Calculated properties

CsKH6PbO6 (#146); GGA-PBEsol; volume: 11.7 Å³/atom
TaMo2ReS8 (P3m1); GGA-PBE (remark: doubtful: it includes the strain energy of another functional's geometry); energy of formation: -0.78 eV/atom
CoAl (#166), +1% (0001) biaxial strain; LDA (VWN); net moment: 0.23 μB/atom
HfGeO4 (P-4m2), on the lattice of HfVO4; revTPSS (remark: doubtful); hole mass (harmonic mean over directions): 1.911 m_e
Zr3Al (#194); r2SCAN meta-GGA; volume: 21.1 Å³/atom; vs observed: Zr3Al (Pm-3m): volume = 21.18 Å³/atom (diffraction)
ordered W0.5Mo0.5SSe (#164), under uniaxial strain of +1% in the [1-100] direction; PBE+D3(BJ); computed band gap: 0.28 eV; vs observed: W0.5Mo0.5SSe (alloy, P63/mmc): optical gap = 1.74 eV (nanostructure, UV-Vis absorbance)
Cd2ZnTe3 (#36), +2% (010) biaxial strain, out-of-plane dimension fixed; GGA-PBE; mean electron mass: 0.05 m_e
YNbO4 (#115); MACE-MPA-0 (machine-learned potential); energy of formation: -3.04 eV/atom